DFT-PBEsol gives Ca4N2HCl (R-3m) a formation enthalpy of -1.3 eV/atom.

DFT-r2SCAN gives Y12AlSn3 (P4/mmm) (+3.38% shear strain between [110] and [001]) an electronic DOS in a window of about ±0.4 eV centered on the Fermi energy of 1.264 states/eV per atom, a strain energy of 3.381 meV/atom and a shear stress component of 1.132 GPa.

r2SCAN+D3(BJ) gives C6H11NSe5 (P1) a K_0 of 12 GPa.

HISS gives YTiPt6 (P4/mmm) an atomic volume of 16 A^3/atom.

DFT-PBEsol predicts that Cd2Zn2HgSTe4 (P1) has a directionally averaged hole effective mass (harmonic mean) of 0.138 m0.

bond-order (force field) predicts that ordered CdTe0.75Se0.25 (P-43m) (under biaxial strain of -1.6% in the (001) plane) has a strain energy of 2.914 meV/atom and an avg. in-plane stress (+ = tension) of -0.933 GPa.

optB88-vdW gives SnNiLa2 (Pnma) (remark: doubtful: it includes the strain energy of another functional's geometry) a formation enthalpy of -0.6 eV/atom.

OFR2 gives Cd3Pt (I4/mmm) an electronic DOS in a window of about ±0.2 eV centered on the Fermi energy of 0.293 states/eV per atom and a ⟨v_F⟩ of 10.12 10⁵ m/s.

RPA@r2SCAN gives ordered Al0.5Ga0.5N (P3m1) a formation enthalpy of -0.8 eV/atom.

RPA@r2SCAN predicts that TiNb3N3 (Immm) has a formation enthalpy of -1.2 eV/atom.

DFT-r2SCAN predicts that ReTiV2S8 (Pmm2) (Pmm2 atomic arrangement with 0% mixed pairs) has an electronic DOS in a window of about ±0.4 eV centered on the Fermi energy of 0.249 states/eV per atom, a spin polarisation of the electronic states near the Fermi level of -21.77 % and a max. atomic spin moment m_s of 0.984 Bohr magnetons.

DFT (LDA) predicts that RuZr2Hf3N6 (P3m1) has an electronic DOS in a window of about ±0.4 eV centered on the Fermi energy of 0.340 states/eV per atom.

DFT-HSE06 predicts that BaRhO6I (P312) (at 10 GPa) (remark: doubtful: two programs disagree under PBEsol) has an atomic volume of 14 A^3/atom.

r2SCAN+rVV10 predicts that Pt2TaS3Se3 (Cm) has a computed bandgap of 0.0 eV.

DFT-PBEsol predicts that WAs (Cmcm) has an electronic DOS in a window of about ±0.4 eV centered on the Fermi energy of 0.567 states/eV per atom.

DFT-PBEsol predicts that post-aragonite calcium carbonate (pressure: 2 GPa) has an atomic volume of 10 A^3/atom. In the lab, CaCO3 (R-3c) at ambient pressure shows a volume of 12.29 Å³/atom (298 K, diffraction).

AM05 gives ZrSc4N5 (I4/m) (under biaxial strain of +1% in the (100) plane) an electronic DOS in a window of about ±0.2 eV centered on the Fermi energy of 0.147 states/eV per atom.

DFT-r2SCAN predicts that NiMn4C2As (P-6m2) (biaxially strained by +1.6% in the (11-20) plane, cell otherwise fixed) (remark: doubtful) has a strain energy of 4.237 meV/atom and an avg. in-plane stress (+ = tension) of 3.373 GPa.

rVV10 predicts that C2Cl2FNS (P212121) (+3.6% biaxial strain in the (001) plane, other dimensions held) has a strain energy of 3.247 meV/atom and an avg. in-plane stress (+ = tension) of 0.635 GPa.

DFT-r2SCAN predicts that MnV5Cr2 (I4/mmm) (on the lattice of TiV5Cr2) (remark: doubtful) has an average nearest-neighbor distance ⟨d_NN⟩ of 2.571 angstrom and an average Mn-site bond length (8 nearest neighbors) of 2.571 angstrom.

r2SCAN+D3(BJ) gives SnIr (P21/c) an electronic DOS in a window of about ±0.2 eV centered on the Fermi energy of 0.143 states/eV per atom.

PBE0 gives Cr2OSBr2 (Pmmn) a max. atomic spin moment m_s of 2.794 Bohr magnetons.

MACE-MPA-0 (machine-learned potential) gives quaternary Heusler CrFeCoGe (F-43m) (+0.8% biaxial strain in the (001) plane) a strain energy of 0.477 meV/atom and an avg. in-plane stress (+ = tension) of 0.865 GPa.

PBEsol+D3(BJ) predicts that ordered Ba0.5Sr0.5O2 (C2/m) (pressure: 12 GPa) has an atomic volume of 13 A^3/atom.